Computed values

Q: What does PBEsol give for Au7In2Ga2 (C2/m) (at 5 GPa)?
A: The volume is 18.5 Å³/atom.

Task: estimate the HISS result for tetragonal Co2NiTa (#119) (remark: doubtful).
Answer: volume 12.7 Å³/atom

Task: estimate the r²SCAN result for monoclinic CoSn (#12).
Answer: volume 16.1 Å³/atom

Task: estimate the rSCAN result for triclinic As2Mg2O7 (#2).
Answer: volume 11.8 Å³/atom
Experimentally, As2Mg2O7 (C2/m) has a volume of 11.77 Å³/atom (diffraction).

Task: estimate the rev-vdW-DF2 result for trigonal H2O3Pb2 (#164).
Answer: volume 14.9 Å³/atom

Q: What does rVV10 give for TlCrO2Cl2 (Pmm2) (no spin)?
A: The volume is 19.1 Å³/atom.

Task: estimate the rev-vdW-DF2 result for Hf3Sn2S3Se7 (P3m1).
Answer: volume 24.7 Å³/atom

Task: estimate the r²SCAN result for orthorhombic Al4NP2Sb (#38).
Answer: volume 19.4 Å³/atom

Task: estimate the PBEsol result for Mn2GeAl (P4/mmm).
Answer: volume 12.1 Å³/atom

Q: What does PET-OMat-S (machine-learned potential) give for hexagonal PtRu9 (#187)?
A: The volume is 14.0 Å³/atom.

Task: estimate the PBEsol result for Au2CoGeS4 (Pmn21) (spins alternating (001) planes).
Answer: volume 19.5 Å³/atom

Q: What does r²SCAN give for orthorhombic As3OTaY2 (#71)?
A: The volume is 21.2 Å³/atom.

Task: estimate the r²SCAN result for orthorhombic Re3Ru (#44).
Answer: volume 14.4 Å³/atom

Q: What does r²SCAN give for tetragonal Ag2Pd5Te (#107) (+2.4% uniaxial strain along [001])?
A: The volume is 16.6 Å³/atom.

Q: What does PBEsol give for monoclinic Ta5W2 (#12) (-1.5% biaxial strain in the (001) plane)?
A: The volume is 16.8 Å³/atom.

Task: estimate the LDA result for Rh3Au (Pm-3m).
Answer: volume 14.2 Å³/atom